Calculated properties

Compound; Space group; System; experiment; Functional; V/N [Å3/atom]
Cd2Zn3S3Te2; R3m; -; -; DFT (PBEsol); 24.7
Sr2AlAsO6; Fm-3m; +2% uniaxial strain along [111]; -; r²SCAN+D3(BJ)-ATM; 10.8
ordered Cs0.5Rb0.5I; #123; -; -; PET-MAD-S 1.6+D3(BJ) (machine-learned potential); 44.5
NaLi2BiBr6; #148; (0001) plane strained biaxially by +0.75%; -; DFT (r2SCAN); 29.5
Mo4RuAlN2; #187; -; -; DFT (PBEsol); 12.4
HgSc2Se2Te2; #5; -; -; DFT (LDA); 30.5
Ba2Zn2SiGe; #187; -; -; DFT (PBEsol); 26.3
Cs2CdS2; #72; (010) plane strained biaxially by +1.6%; -; DFT (LDA); 33.3
carbon dioxide; #167; at 2 gigapascals; CO2 (Pa-3) at ambient pressure: volume = 14.82 Å³/atom (150 K, diffraction); r²SCAN+D3(BJ); 12.2
ScGa3; #225; -; ScGa3 (Pm-3m): volume = 17.17 Å³/atom (diffraction); SevenNet-0 (machine-learned potential); 18.2
ordered Ir2Ge0.5Si0.5; #99; -; -; vdW-DF3-opt2; 14.8
ZrCu3S4; #121; -; -; PET-MAD-S 1.6 (machine-learned potential); 19.1
RuCo3Ni2; #156; -; -; PET-OMat-S (machine-learned potential); 11.5
laitakarite (Bi4Se2S); -; at 3 gigapascals; -; DFT (LDA); 26.8
Hf3TaTi6Ir2; #160; -; -; DFT (r2SCAN); 17.6
LuTaSe4; #13; -; -; DFT (r2SCAN); 24.5